Simulation summary

- zincblende beryllium sulfide, -1% uniaxial strain along [001]: r²SCAN atomic volume 14.4 Å^3/atom
- Ta5Rh (space group P4/mmm), -2% biaxial strain in the (001) plane: GGA-PBEsol atomic volume 16.7 Å^3/atom
- GaAlO2 (space group R-3m), +1.2% uniaxial strain along [1-100]: GGA-PBEsol atomic volume 10.4 Å^3/atom
- orthorhombic tridymite (silica) (space group C2221): PET-OMAD-S (machine-learned potential) atomic volume 15.3 Å^3/atom; vs lab value: volume = 15.08 Å³/atom (diffraction)
- Na5AuO2Te (space group P4/mmm): GGA-PBEsol atomic volume 21.3 Å^3/atom
- CuBS2 (space group I-42d): vdW-DF2 atomic volume 15.3 Å^3/atom
- pyrite-type magnesium ditelluride: PET-OMAD-S (machine-learned potential) atomic volume 28.6 Å^3/atom; vs lab value: volume = 28.89 Å³/atom (diffraction)
- NbMoSi4C6 (space group P3m1): MACE-MPA-0 (machine-learned potential) atomic volume 11.6 Å^3/atom
- YHf2N3 (space group P-3m1), -2% uniaxial strain along [0001]: r2SCAN+D3(BJ)-ATM atomic volume 12.2 Å^3/atom
- Ga2Al2NSb3 (space group R3m): GGA-PBEsol atomic volume 24.3 Å^3/atom
- YScInAl (space group P4mm): HSE atomic volume 22.8 Å^3/atom
- ZnInGaTe3S (space group P1): r²SCAN atomic volume 30.0 Å^3/atom
- YScAl2N4 (space group C2/m), +4.5% biaxial strain in the (001) plane: GGA-PBEsol atomic volume 11.1 Å^3/atom
- In3Al2P4Sb (space group R3m): r²SCAN atomic volume 25.2 Å^3/atom
- Sc2AuIn (space group P4/mmm), at 0.5 GPa: HSE atomic volume 20.9 Å^3/atom
- Na2LiAlI4 (space group I4/mmm): PET-OMat-S (machine-learned potential) atomic volume 33.6 Å^3/atom
- Ba2CdB2O6 (space group C2/m): r²SCAN atomic volume 13.6 Å^3/atom
- Mn3Fe2NiAl6 (space group Cmmm): HSE (remark: doubtful: it relaxed to a cell whose proportions differ from the given one's by over 8%) atomic volume 13.9 Å^3/atom
- K2Pd3Se4 (space group Fmmm): r²SCAN atomic volume 25.9 Å^3/atom
- AlGaTe3 (space group Cc), +1% biaxial strain in the (100) plane: HSE atomic volume 33.0 Å^3/atom
- TaRu2RhAl2 (space group P4mm): SOGGA atomic volume 14.0 Å^3/atom
- Ba5La (space group P4/mmm): PET-MAD-S 1.6 (machine-learned potential) atomic volume 56.4 Å^3/atom
- La3TlIn (space group Imm2): HSE atomic volume 33.1 Å^3/atom
- NaTaN2 (space group R-3m), at 2.5 GPa: MACE-MPA-0 (machine-learned potential) atomic volume 12.1 Å^3/atom
- Sr4SnTe5 (space group I4/mmm): r2SCAN+SOC atomic volume 36.8 Å^3/atom
- TiPtGe (space group P-62m): r²SCAN atomic volume 15.7 Å^3/atom
- SrAuZn2Ga (space group Imm2): HSE atomic volume 21.3 Å^3/atom
- YNiAuZn (space group R3m), +0.75% biaxial strain in the (0001) plane: SevenNet-l3i5 (machine-learned potential) atomic volume 18.7 Å^3/atom
- barium trisulfide (space group Cmcm): LDA atomic volume 27.8 Å^3/atom; vs lab value: BaS3 (P21212): volume = 24.16 Å³/atom (diffraction)
- Ag2CdZrS4 (space group I-42m), -1% biaxial strain in the (100) plane: r²SCAN atomic volume 24.5 Å^3/atom
- AuSb (space group I4/mmm): optB88-vdW atomic volume 24.0 Å^3/atom
- MgCd3S3Se (space group P3m1), +2.4% biaxial strain in the (0001) plane: WC atomic volume 25.9 Å^3/atom